Simulation summary

compound & symmetry & case & functional & result & lab value \\
\hline
At2BaH2O2Zn & Cm & - & PBEsol & hole effective mass (harmonic mean over directions) 0.993 m_0 & - \\
GeTe2 & P21/c & on the lattice of SiTe2 & mBEEF & calculated smallest direct gap 0.841 eV & - \\
hexagonal delafossite CuO2Sc & - & P = 7.5 GPa & mBEEF & mean atomic volume 12.5 A^3/atom & CuO2Sc (P63/mmc) at ambient pressure: volume = 12.78 Å³/atom (11 K, diffraction) \\
C5Ge3 & P1 & - & PBEsol & formation enthalpy 0.77 eV per atom & - \\